{"compound": "Ga2Se2Te", "space_group": "No. 160", "method": "LDA", "average volume per atom [Å3/atom]": 22.6, "observed": "Ga2Se2Te (I41md): volume = 28.26 Å³/atom (diffraction)"}
{"compound": "SiO2", "space_group": "P6222", "system": "+3% uniaxial strain along [0001]", "method": "non-SCC DFTB (tight binding)", "average volume per atom [Å3/atom]": 13.1, "observed": "unstrained SiO2 (P6222): volume = 13.23 Å³/atom (diffraction)"}
{"compound": "Sn2NBr", "system": "two-dimensional crystal, in-plane uniaxial ε = +0.8%, ⊥ shortest lattice translation", "method": "HSE06@PBE", "calculated minimum vertical band gap [eV]": 1.206}
{"compound": "Nb2TaK3O9", "space_group": "No. 38", "system": "ε_biax = +1.5% in the (100) plane", "method": "PBEsol", "remark": "doubtful", "directional harmonic mean hole mass ⟨1/mh*⟩⁻¹ [m_0]": 1.626}
{"compound": "MnPS3", "space_group": "No. 12", "system": "ε_biax = +2.4% in the (001) plane", "method": "optB88-vdW", "maximum local spin moment [Bohr magnetons]": 4.287, "ΔE vs. the undeformed cell [meV atom⁻¹]": 9.353, "direction-averaged in-plane stress σip (positive for tension) [GPa]": 2.933, "observed": "unstrained MnPS3 (C2/m): ordered moment = 4.43 μB (for Mn, by neutron diffraction)"}
{"compound": "V4GeSn3", "space_group": "P2/m", "method": "r2SCAN", "remark": "doubtful", "heat of formation [eV/atom]": 0.27}
{"compound": "ErNbO4", "space_group": "I-4m2", "method": "SevenNet-0 (machine-learned potential)", "average volume per atom [Å3/atom]": 15.0}
{"compound": "ordered InSb0.25As0.75", "space_group": "No. 156", "method": "SevenNet-l3i5 (machine-learned potential)", "average volume per atom [Å3/atom]": 31.3}
{"compound": "FeMnEu3C6", "space_group": "No. 176", "method": "PBE+U", "average volume per atom [Å3/atom]": 14.1}
{"compound": "Pb2HfTiO6", "space_group": "Pmm2", "system": "+2% uniaxial strain along [010]", "method": "SevenNet-l3i5 (machine-learned potential)", "ΔE vs. the undeformed cell [meV atom⁻¹]": 2.955, "stress along the uniaxial loading direction (positive for tension) [GPa]": 3.426}
{"compound": "AlGa3In2N6", "space_group": "No. 8", "system": "(100) in-plane biaxial strain of +1.5%, no out-of-plane cell relaxation", "method": "MACE-MPA-0 (machine-learned potential)", "ΔE vs. the undeformed cell [meV atom⁻¹]": 6.078, "direction-averaged in-plane stress σip (positive for tension) [GPa]": 4.802}
{"compound": "α-Ga2O3", "system": "ε_biax = +1.6% in the (0001) plane", "method": "PBEsol", "a [Å]": 5.086, "c [Å]": 13.30, "theoretical density [g/cm3]": 6.268, "average distance from each atom to its closest neighbor [Å]": 1.948, "shortest center-to-vertex distance in the O coordination polyhedron [Å]": 1.948, "maximum distance from O to its first-shell neighbors [Å]": 2.095, "observed": "unstrained Ga2O3 (alpha, R-3c): density = 6.44 g/cm³; unstrained Ga2O3 (corundum type, R-3c): a = 4.98, c = 13.49 Å"}
{"compound": "AgRbO", "space_group": "No. 129", "system": "at the lattice parameters of RbKO", "method": "r2SCAN", "me* [m_0]": 0.62}
{"compound": "ordered Sc0.5Al0.5N", "space_group": "No. 166", "method": "LDA", "min. optical phonon freq. at Γ (imag. as negative) [cm⁻¹]": 223.9, "average ε∞": 8.110}
{"compound": "Bi4GeTe7", "space_group": "P-3m1", "method": "rev-vdW-DF2", "heat of formation [eV/atom]": -0.20, "observed": "formation enthalpy = -0.165 eV/atom"}
{"compound": "CSi3", "space_group": "P-4m2", "system": "at 9 GPa", "method": "LDA", "electronic DOS g(EF) [states/eV per atom]": 0.151, "mean Fermi velocity ⟨vF⟩ [10⁵ m/s]": 3.698}
{"compound": "AgLiS2", "space_group": "No. 58", "method": "B3LYP", "calculated minimum vertical band gap [eV]": 1.975}
{"compound": "K3Sb2Cl9", "space_group": "No. 150", "method": "PET-OMAD-S (machine-learned potential)", "average volume per atom [Å3/atom]": 32.2}
{"compound": "Cu2CdSnO4", "space_group": "P-3m1", "method": "LDA (VWN)", "density of states N(E) averaged over approximately EF ± 0.2 eV [states/eV per atom]": 0.550, "maximum local spin moment [Bohr magnetons]": 0.000}
{"compound": "Bi", "space_group": "P4/nmm", "system": "at 2 GPa", "method": "optB88-vdW", "remark": "doubtful", "mean Fermi velocity ⟨vF⟩ [10⁵ m/s]": 13.21}
{"compound": "Cu2O", "space_group": "No. 224", "method": "GW (G₀W₀@LDA)", "calculated band gap [eV]": 1.40, "observed": "band gap = 2.17 eV (0 K)"}
{"compound": "WTaSe4", "space_group": "No. 12", "system": "+1% uniaxial strain parallel to [001]", "method": "PBE+D3(BJ)", "remark": "doubtful: the cell may not be fully relaxed", "maximum distance from Ta to its first-shell neighbors [Å]": 2.595}
{"compound": "GeSSe", "system": "two-dimensional crystal, both in-plane lattice constants changed by -3%", "method": "PBE", "remark": "doubtful", "work function φ [eV]": 5.59}
{"compound": "rocksalt PbTe", "method": "PBEsol", "ν_VRH": 0.247, "aggregate compressional wave velocity VP [km/s]": 3.127, "polycrystalline shear wave velocity [km/s]": 1.811, "θD^el [K]": 185.8, "observed": "Poisson's ratio = 0.27 (cubic, 293 K, polycrystal average from single-crystal data), longitudinal speed of sound = 2910 m/s (rock-salt, ultrasonic), transverse speed of sound = 1610 m/s (300 K, ultrasonic pulse-echo), Debye temperature = 125 K (cubic, single crystal)"}